Compound  Symmetry  System  measured  Functional  Result
InAlF4  P4/mmm  -  -  HSE  calculated energy band gap 3.94 eV
monoclinic GeNa2O4Zn  Pc  -  -  r²SCAN  mass per unit volume 3.89 g/cm3; E_hull (compound itself excluded from the hull) -20 meV per atom; E_coh 4.25 eV/atom
hexagonal S4Se2W3  P-62m  -  -  r²SCAN+rVV10  atomic volume 20.9 Å³ per atom
orthorhombic B2CaIr2  Fddd  -  volume 14.59 Å³/atom (diffraction)  r²SCAN  atomic volume 14.7 Å³ per atom
hexagonal IrTe3Zr3  P63/m  -  -  a learned potential, at 300 K with vibrations, on a structure that the potential relaxed and DFT didn't  V(300 K) from an ML potential including phonons 28.81 Å³ per atom
tetragonal AsCdNTh  P4/nmm  -  -  HSE  formation energy -1.16 eV/atom
orthorhombic BaO2Sr  Pmmn  temperature: 300, carriers: holes, doping: 19  -  r²SCAN  polar optical phonon (POP) fraction of intrinsic hole scattering at 300 K 91 %; hole POP scattering rate at 300 K (undoped crystal) 190.7 per ps; deformation potential E_def of the valence band 3.5 eV; ε_inf specified in the AMSET settings 3.7; static dielectric constant ε_s (AMSET input) 32.6; effective polar optical phonon energy ħω_po 51 meV
HfTiCl4  P1  -  -  r²SCAN+D4  site magnetic moment (max.) 0.87 Bohr magnetons; spontaneous magnetization 0.06 T
tetragonal Al2PdS4  I4/m  -  -  r²SCAN+rVV10  mass per unit volume 3.39 g/cm3; E_hull (compound itself excluded from the hull) 62 meV per atom; E_coh 4.44 eV/atom
tetragonal CdKLiS2  I-4m2  -  -  r²SCAN, of the electrons alone  refr. index 2.027; birefringence 0.147
orthorhombic FeO4Sb  Cmmm  -  -  r²SCAN  conduction-band density of states effective mass 1.289 m_0; lightest principal electron mass 0.935 m_0; largest principal value of the conduction-band effective mass tensor 1.925 m_0; interband spacing to the next-higher band at the electron band edge 0.54 eV; hole density-of-states effective mass 2.948 m_0; effective hole mass m_h* along the direction of smallest mass 1.25 m_0
hexagonal LiMgSb  P63mc  -  -  r²SCAN  highest Γ-point phonon frequency without LO–TO splitting 292 cm^-1; wavenumber of the most intense infrared absorption band 225 cm^-1; IR intensity ratio I_max/ΣI 43 %; I_IR of the most intense line 484 km/mol per formula unit; total integrated infrared absorption intensity per unit volume 15.37 km/mol per Å³